Computed values

1. ZrAg (R-3m): PBEsol calculated density 8.610 g/cm³, avg. NN distance r$_{NN}$ 2.964 Å, a-axis length 2.964 Å, unit cell dimension c 15.15 Å, shortest interatomic distance involving Ag 2.964 Å
2. WMo$_{2}$C$_{3}$ (P-6m2): PET-OMAD-S (machine-learned potential) elastic constant C$_{44}$ 229.7 GPa, Poisson's ratio (Voigt–Reuss–Hill average) 0.227, speed of sound (longitudinal, polycrystalline) 7.567 km/s, speed of sound (shear waves, polycrystal) 4.499 km/s, Debye temperature from elastic constants 683.5 K
3. YGe$_{2}$SbTe$_{5}$ (P3m1): r2SCAN calculated E$_{gap}$ 0.54 eV
4. RhCo$_{2}$ (C2/m), -2% [010] uniaxial strain: PBEsol volume 11.5 Å³ per atom
5. ordered InSe$_{0.75}$S$_{0.25}$ (P3m1), -1% biaxial strain parallel to (0001): LDA volume 27.1 Å³ per atom
6. TiTaO$_{4}$ (P-4m2): optB86b-vdW+U electronic DOS in a window of about ±0.2 eV centered on the Fermi energy 0.114 states/eV per atom, spin polarisation of the electronic states near the Fermi level 64.73 %, maximum spin magnetic moment on a single atom 0.901 μ_B
7. Ba2CoNiSe4 (P4mm): PBE E$_{form}$ -1.11 eV/atom
8. LiRu4Co3O12 (Im-3): r2SCAN net spin moment 0.44 μ_B/atom
9. Ba$_{2}$LaAg$_{3}$O$_{6}$ (P4/mmm), +1.5% biaxial strain parallel to (110): PBEsol volume 17.5 Å³ per atom
10. MoCo$_{2}$B$_{4}$ (Immm): PBE volume 8.2 Å³ per atom [experimental value: volume 8.34 Å³/atom (diffraction)]
11. CuGaSSe (Cc): PBEsol E$_{form}$ -0.53 eV/atom
12. PtPd$_{2}$ (I4/mmm): PBE a-axis length 2.788 Å, unit cell dimension c 11.86 Å, calculated density 14.69 g/cm³, avg. NN distance r$_{NN}$ 2.788 Å, shortest Pt–neighbor distance in the first coordination shell 2.788 Å, maximum distance from Pt to its first-shell neighbors 2.793 Å
13. Pt$_{3}$Ag (Cmmm), -1.5% [001] uniaxial strain: PET-OMat-S (machine-learned potential) volume 15.9 Å³ per atom [experimental value: unstrained Pt3Ag (Pm-3m): volume 14.83 Å³/atom (diffraction)]
14. NaAu$_{3}$O$_{2}$ (P-3m1): HSE06@PBE calculated E$_{gap}$ 2.18 eV
15. monoclinic Ge4SSeTe2 (Pm, No. 6), shear strain of +1.12% between the [100] and [010] directions: rev-vdW-DF2 calculated direct band gap 0.497 eV
16. CdTe (I-4m2), at the lattice parameters of MnTe: PBEsol elastic constant C$_{44}$ 12.20 GPa, Poisson's ratio (Voigt–Reuss–Hill average) 0.461, speed of sound (longitudinal, polycrystalline) 3.717 km/s, speed of sound (shear waves, polycrystal) 0.999 km/s, Debye temperature from elastic constants 110.5 K [experimental value: unstrained CdTe (F-43m): Poisson's ratio 0.4, longitudinal speed of sound 3.08 km/s; unstrained CdTe (cubic, F-43m): Debye temperature 162 K (300 K); unstrained CdTe (zincblende, F-43m): transverse speed of sound 1.7 km/s (300 K)]